{"formula": "magnesium cadmium oxide Mg₃CdO₄", "sg": "Pm3̄m", "case": "-1% biaxial strain parallel to (110)", "xc": "DFT-PBEsol", "theoretical bandgap energy [eV]": 1.06}
{"formula": "vacancy-ordered double perovskite Cs₂HfI₆", "xc": "HSE06@PBE", "theoretical bandgap energy [eV]": 3.29}
{"formula": "cadmium zinc tungsten oxide CdZnW₂O₈", "sg": "P2", "case": "under an applied pressure of 5 GPa", "xc": "HSE06@PBE", "theoretical bandgap energy [eV]": 4.71}
{"formula": "Rh-Ag-Sn compound RhAg₃Sn₄", "sg": "P2/m", "xc": "vdW-DF2", "theoretical bandgap energy [eV]": 0.00}
{"formula": "PtBrCl", "sg": "Cc", "case": "+0.5% biaxial strain in the (010) plane", "xc": "HSE06@PBE", "theoretical bandgap energy [eV]": 2.03}
{"formula": "B3 AlP", "case": "[110], [001] shear strain component = +2.25%", "xc": "PBE0", "theoretical bandgap energy [eV]": 2.98, "measured": "unstrained AlP (F-43m): band gap = 2.42 eV (298 K)"}
{"formula": "CdSeTeZn", "sg": "R3m", "case": "+1.6% biaxial strain parallel to (0001), zero out-of-plane strain", "xc": "HSE06@PBE", "theoretical bandgap energy [eV]": 1.29}
{"formula": "HgZnSTe", "sg": "P3m1", "case": "+0.75% biaxial strain in the (0001) plane", "xc": "DFT-PBE", "theoretical bandgap energy [eV]": 0.00}
{"formula": "GaTe", "case": "sheet", "xc": "DFT (LDA)", "theoretical bandgap energy [eV]": 1.63}
{"formula": "tungsten molybdenum sulfide W₃MoS₈", "sg": "P6̄m2", "case": "-0.5% [11̄00] uniaxial strain", "xc": "DFT-HSE06", "theoretical bandgap energy [eV]": 1.39, "measured": "Mo0.25W0.75S2 (alloy, P63/mmc): optical gap = 1.9 eV (1 layer, reflectance contrast at room temperature)"}
{"formula": "Sn6S5Se", "sg": "P-3m1", "xc": "HSE06@PBE", "theoretical bandgap energy [eV]": 0.16}
{"formula": "Pd3Nb2Se8", "sg": "Pbam", "xc": "DFT-r2SCAN", "theoretical bandgap energy [eV]": 0.71}
{"formula": "Cd₂STe", "sg": "P3m1", "case": "+3% biaxial strain parallel to (0001), zero out-of-plane strain", "xc": "DFT-PBEsol", "remark": "doubtful: the gap is so narrow that the bands may be crossed or inverted", "theoretical bandgap energy [eV]": 0.04}
{"formula": "indium aluminum phosphide In₃AlP₄", "sg": "P4̄3m", "case": "-1.2% biaxial strain parallel to (001)", "xc": "PBE0@PBE", "theoretical bandgap energy [eV]": 2.58, "measured": "In3AlP4 (alloy, P63mc): band gap = 2.05 eV (nanostructure, 300 K, cathodoluminescence)"}
{"formula": "indium gallium aluminum phosphide InGaAlP₃", "sg": "P6₃mc", "xc": "DFT-PBEsol", "theoretical bandgap energy [eV]": 1.01}
{"formula": "lanthanum yttrium aluminum oxide LaYAl₂O₆", "sg": "I4̄2m", "xc": "GW (G0W0@PBE)", "theoretical bandgap energy [eV]": 5.27}